First-principles data

AgCu4Al5 in Cm by PET-OMat-S (machine-learned potential) => arithmetic mean of the Voigt and Reuss shear moduli 49.37 GPa, Hill Young's modulus EH 127.5 GPa
chalcopyrite AgGaTe2 by WC => arithmetic mean of the Voigt and Reuss shear moduli 15.59 GPa, Hill Young's modulus EH 42.52 GPa, elastic tensor component C11 67.24 GPa, elastic tensor component C12 47.74 GPa, elastic tensor component C13 44.50 GPa, elastic tensor component C33 61.29 GPa
AlAsGa5Sb5 in Cm by DFT-PBE => arithmetic mean of the Voigt and Reuss shear moduli 29.24 GPa, Hill Young's modulus EH 72.68 GPa, isotropic Poisson ratio (VRH) 0.243, empirically estimated Vickers hardness 4.416 GPa
diamond cubic Si by rSCAN => arithmetic mean of the Voigt and Reuss shear moduli 69.77 GPa, Hill Young's modulus EH 168.9 GPa, elastic tensor component C11 169.1 GPa, elastic tensor component C12 61.13 GPa, elastic tensor component C44 82.83 GPa, isotropic Poisson ratio (VRH) 0.210 [observed: shear modulus = 65.97 GPa (298 K, quasi-isotropic), Young's modulus = 170 GPa, C11 = 166 GPa (cubic, single crystal, 298 K), C12 = 63.9 GPa (diamond, 300 K), C44 = 79.6 GPa (diamond, single crystal, pure), Poisson's ratio = 0.28 (cubic)]
Pb6S5Se in C2/m by PET-OMat-S (machine-learned potential) => arithmetic mean of the Voigt and Reuss shear moduli 25.34 GPa, Hill Young's modulus EH 64.81 GPa, isotropic Poisson ratio (VRH) 0.279, polycrystalline P-wave velocity 3.332 km/s, speed of sound (shear waves, polycrystal) 1.845 km/s, ΘD (elastic) 202.6 K
ordered GeTe0.75Se0.25 in R3m by DFT-PBEsol => arithmetic mean of the Voigt and Reuss shear moduli 31.56 GPa, Hill Young's modulus EH 76.36 GPa, elastic tensor component C11 101.2 GPa, elastic tensor component C12 21.04 GPa, elastic tensor component C13 28.05 GPa, elastic tensor component C33 52.79 GPa
wurtzite AlAs in P63mc by DFT-PBE => arithmetic mean of the Voigt and Reuss shear moduli 38.43 GPa, Hill Young's modulus EH 96.87 GPa, elastic tensor component C11 123.8 GPa, elastic tensor component C12 45.29 GPa, elastic tensor component C13 31.89 GPa, elastic tensor component C33 140.9 GPa [observed: AlAs (F-43m): shear modulus = 44 GPa, Young's modulus = 116 GPa]
Bi2Se4Zn in R-3m by PET-OMAD-S+D3(BJ) (machine-learned potential) => arithmetic mean of the Voigt and Reuss shear moduli 21.89 GPa, Hill Young's modulus EH 57.75 GPa, elastic tensor component C11 83.09 GPa, elastic tensor component C12 45.84 GPa, elastic tensor component C13 38.31 GPa, elastic tensor component C33 71.32 GPa
Mo3NbW2 in C2/m by MACE-MPA-0 (machine-learned potential) => arithmetic mean of the Voigt and Reuss shear moduli 118.8 GPa, Hill Young's modulus EH 316.7 GPa, isotropic Poisson ratio (VRH) 0.333, polycrystalline P-wave velocity 6.088 km/s, speed of sound (shear waves, polycrystal) 3.049 km/s, ΘD (elastic) 402.4 K
Al5InWO12 in P1 by MACE-MPA-0 (machine-learned potential) => arithmetic mean of the Voigt and Reuss shear moduli 80.16 GPa, Hill Young's modulus EH 210.1 GPa, highest phonon frequency at q = 0 for the cell used in the calculation 840.6 cm⁻¹, energy relative to the composition-weighted average of In6WO12 and Al6WO12 in their R-3 forms 31.14 meV per atom, isotropic Poisson ratio (VRH) 0.310, polycrystalline P-wave velocity 7.293 km/s
Ge3N4 in I-43d by DFT-r2SCAN => arithmetic mean of the Voigt and Reuss shear moduli 112.0 GPa, Hill Young's modulus EH 284.5 GPa, elastic tensor component C11 291.4 GPa, elastic tensor component C12 163.9 GPa, elastic tensor component C44 163.2 GPa, isotropic Poisson ratio (VRH) 0.270 [observed: Ge3N4 (Fd-3m): shear modulus = 188 GPa (laser ultrasonics)]
O8WZr3 in P-4m2 by PET-OMat-S (machine-learned potential) => arithmetic mean of the Voigt and Reuss shear moduli 94.32 GPa, Hill Young's modulus EH 241.7 GPa, elastic tensor component C11 371.9 GPa, elastic tensor component C12 207.5 GPa, elastic tensor component C13 62.66 GPa, elastic tensor component C33 299.5 GPa
HfN2W in P-6m2 by MACE-MPA-0 (machine-learned potential) => arithmetic mean of the Voigt and Reuss shear moduli 94.32 GPa, Hill Young's modulus EH 242.9 GPa, elastic tensor component C11 317.1 GPa, elastic tensor component C12 117.7 GPa, elastic tensor component C13 121.0 GPa, elastic tensor component C33 364.0 GPa
AsCs4P2Sb3 in Cm by PET-OMat-S (machine-learned potential) => arithmetic mean of the Voigt and Reuss shear moduli 4.57 GPa, Hill Young's modulus EH 11.73 GPa, highest phonon frequency at q = 0 for the cell used in the calculation 357.2 cm⁻¹, energy relative to the composition-weighted average of Cs4Sb3P3 and Cs4Sb3As3 in their Cm forms 17.34 meV per atom, isotropic Poisson ratio (VRH) 0.282, polycrystalline P-wave velocity 2.007 km/s
Hf2S2SeTe in P3m1 by rVV10 => arithmetic mean of the Voigt and Reuss shear moduli 21.42 GPa, Hill Young's modulus EH 53.28 GPa, elastic tensor component C11 105.6 GPa, elastic tensor component C12 22.00 GPa, elastic tensor component C13 11.96 GPa, elastic tensor component C33 41.82 GPa
FeCu4Al5 in C2/m by PET-OMat-S (machine-learned potential) => arithmetic mean of the Voigt and Reuss shear moduli 60.48 GPa, Hill Young's modulus EH 153.9 GPa
Nb3NiZn in I4mm by PET-OMat-S (machine-learned potential) => arithmetic mean of the Voigt and Reuss shear moduli 44.79 GPa, Hill Young's modulus EH 122.5 GPa, elastic tensor component C11 199.9 GPa, elastic tensor component C12 133.8 GPa, elastic tensor component C13 123.8 GPa, elastic tensor component C33 229.8 GPa
Cd5HgS3Se3 in Pm by PET-OMAD-S+D3(BJ) (machine-learned potential) => arithmetic mean of the Voigt and Reuss shear moduli 13.73 GPa, Hill Young's modulus EH 38.28 GPa, highest phonon frequency at q = 0 for the cell used in the calculation 293.3 cm⁻¹, isotropic Poisson ratio (VRH) 0.394, polycrystalline P-wave velocity 3.646 km/s, speed of sound (shear waves, polycrystal) 1.524 km/s
Al2AsIn2P3 in Pmm2 by DFT-PBE => arithmetic mean of the Voigt and Reuss shear moduli 36.36 GPa, Hill Young's modulus EH 92.37 GPa
MgO6Si2Zn in R3 by MACE-MPA-0 (machine-learned potential) => arithmetic mean of the Voigt and Reuss shear moduli 89.53 GPa, Hill Young's modulus EH 230.1 GPa, elastic tensor component C11 392.2 GPa, elastic tensor component C12 142.0 GPa, elastic tensor component C13 71.87 GPa, elastic tensor component C33 288.1 GPa
Ir3PdSi8 in Cmmm by MACE-MPA-0 (machine-learned potential) => arithmetic mean of the Voigt and Reuss shear moduli 26.97 GPa, Hill Young's modulus EH 77.01 GPa, highest phonon frequency at q = 0 for the cell used in the calculation 355.2 cm⁻¹
CdO7Si2Sr2 in P-421m by SevenNet-l3i5 (machine-learned potential) => arithmetic mean of the Voigt and Reuss shear moduli 28.45 GPa, Hill Young's modulus EH 75.44 GPa, elastic tensor component C11 121.4 GPa, elastic tensor component C12 70.84 GPa, elastic tensor component C13 43.77 GPa, elastic tensor component C33 100.8 GPa
GeN8Si3Sn2 in R3m by PET-MAD-S 1.6 (machine-learned potential) => arithmetic mean of the Voigt and Reuss shear moduli 157.2 GPa, Hill Young's modulus EH 386.3 GPa, elastic tensor component C11 469.6 GPa, elastic tensor component C12 132.1 GPa, elastic tensor component C13 96.28 GPa, elastic tensor component C33 547.6 GPa
Al2CoCu in Cmmm by MACE-MPA-0 (machine-learned potential) => arithmetic mean of the Voigt and Reuss shear moduli 56.91 GPa, Hill Young's modulus EH 146.7 GPa, isotropic Poisson ratio (VRH) 0.288, polycrystalline P-wave velocity 6.170 km/s, speed of sound (shear waves, polycrystal) 3.365 km/s, ΘD (elastic) 457.4 K
BrCl3Sb4Sn8 in R-3m by MACE-MPA-0 (machine-learned potential) => arithmetic mean of the Voigt and Reuss shear moduli 8.84 GPa, Hill Young's modulus EH 24.24 GPa, elastic tensor component C11 48.04 GPa, elastic tensor component C12 27.46 GPa, elastic tensor component C13 24.92 GPa, elastic tensor component C33 36.38 GPa
FeNiSi2 in P21 by DFT-PBE (remark: doubtful) => arithmetic mean of the Voigt and Reuss shear moduli 111.1 GPa, Hill Young's modulus EH 282.8 GPa, isotropic Poisson ratio (VRH) 0.273, polycrystalline P-wave velocity 7.470 km/s, speed of sound (shear waves, polycrystal) 4.174 km/s, ΘD (elastic) 619.9 K
ordered Sb2Se1.5Te1.5 in Pm by PET-OMat-S+D3(BJ) (machine-learned potential) => arithmetic mean of the Voigt and Reuss shear moduli 11.16 GPa, Hill Young's modulus EH 29.48 GPa, isotropic Poisson ratio (VRH) 0.321
Ti2VCN2 in P-3m1 by PET-OMAD-S (machine-learned potential) => arithmetic mean of the Voigt and Reuss shear moduli 165.8 GPa, Hill Young's modulus EH 415.2 GPa, elastic tensor component C11 494.4 GPa, elastic tensor component C12 155.6 GPa, elastic tensor component C13 188.4 GPa, elastic tensor component C33 454.5 GPa
AlGa2In2P5 in R3m by MACE-MPA-0 (machine-learned potential) => arithmetic mean of the Voigt and Reuss shear moduli 36.03 GPa, Hill Young's modulus EH 93.47 GPa, elastic tensor component C11 130.3 GPa, elastic tensor component C12 50.85 GPa, elastic tensor component C13 45.86 GPa, elastic tensor component C33 145.4 GPa
NaTh3 in Pm-3m by PET-OMat-S (machine-learned potential) => arithmetic mean of the Voigt and Reuss shear moduli 22.15 GPa, Hill Young's modulus EH 56.96 GPa, elastic tensor component C11 62.93 GPa, elastic tensor component C12 34.95 GPa, elastic tensor component C44 30.14 GPa, isotropic Poisson ratio (VRH) 0.286
Sr2CaMgC4O12 in Pm by DFT-PBE => arithmetic mean of the Voigt and Reuss shear moduli 26.69 GPa, Hill Young's modulus EH 70.85 GPa, highest phonon frequency at q = 0 for the cell used in the calculation 1550 cm⁻¹, energy relative to the composition-weighted average of SrCaC2O6 and SrMgC2O6 in their Pmc21 forms -6.437 meV per atom, isotropic Poisson ratio (VRH) 0.328, polycrystalline P-wave velocity 5.634 km/s
ordered InAs0.2Sb0.8 in I-4m2 by DFT-PBE => arithmetic mean of the Voigt and Reuss shear moduli 19.93 GPa, Hill Young's modulus EH 51.00 GPa, elastic tensor component C11 69.10 GPa, elastic tensor component C12 17.66 GPa, elastic tensor component C13 29.49 GPa, elastic tensor component C33 55.02 GPa